Computed values

C14H24Sn2 (C2/m, monoclinic)
functional: HSE06+D3
calculated smallest direct gap: 5.778 eV
hole mass (harmonic mean over directions): 2.603 m_e

Cu2HgSiSe4 (Pmn21, orthorhombic)
functional: r2SCANh
calculated smallest direct gap: 0.928 eV
median energy of the optical transitions: 4.776 eV

In2Ga2B4AsP7 (P1, triclinic), P1 configuration, 32% heteroatomic pairs
functional: evGW@r2SCAN
remark: doubtful: a label or description may not fit the structure that was computed
calculated smallest direct gap: 1.106 eV

In7Te10 (R32), at 3 GPa
functional: HSE
calculated smallest direct gap: 1.741 eV

Pb2ScBiO6 (Fm-3m)
functional: HSE
calculated smallest direct gap: 3.575 eV
hole mass (harmonic mean over directions): 0.640 m_e

NaC9H7O7 (P-1, triclinic), uniaxial [001] strain of -1.5%
functional: GGA-PBEsol
calculated smallest direct gap: 3.374 eV

Ga2Se2S (Cm), on the lattice of Sb2Se2S
functional: TASK
remark: doubtful: a control may not isolate what it is meant to, or may not be quite as described
calculated smallest direct gap: 1.398 eV

BaGa2Se4 (Cccm), +0.75% biaxial strain in the (010) plane
functional: HSE
calculated smallest direct gap: 3.026 eV

BaSrMgGa2As4 (Cm, monoclinic)
functional: HSEsol
calculated smallest direct gap: 0.714 eV

Ba4YAsO8 (Cmmm, orthorhombic)
functional: HSE
remark: doubtful: two programs disagree under PBEsol
calculated smallest direct gap: 4.922 eV

TlAlPAs (Pmm2, orthorhombic)
functional: TPSSh
calculated smallest direct gap: 0.639 eV

TlIBr6 (R-3m, rhombohedral)
functional: LDA
calculated smallest direct gap: 1.098 eV

Ag2MgSnSTe3 (Cc, monoclinic)
functional: HSE
calculated smallest direct gap: 0.860 eV

Mg5BeNiO8 (Immm, orthorhombic)
functional: r²SCAN
calculated smallest direct gap: 2.107 eV

PbMgSe2 (Amm2, orthorhombic)
functional: r2SCANh
calculated smallest direct gap: 1.677 eV

molybdite (molybdic anhydride), under biaxial strain of +1.6% in the (100) plane, other dimensions fixed
functional: DSH
calculated smallest direct gap: 5.163 eV
measured: MoO3 (orthorhombic alpha-MoO3, Pnma): smallest direct gap 3.2 eV (nanostructure, diffuse reflectance spectroscopy)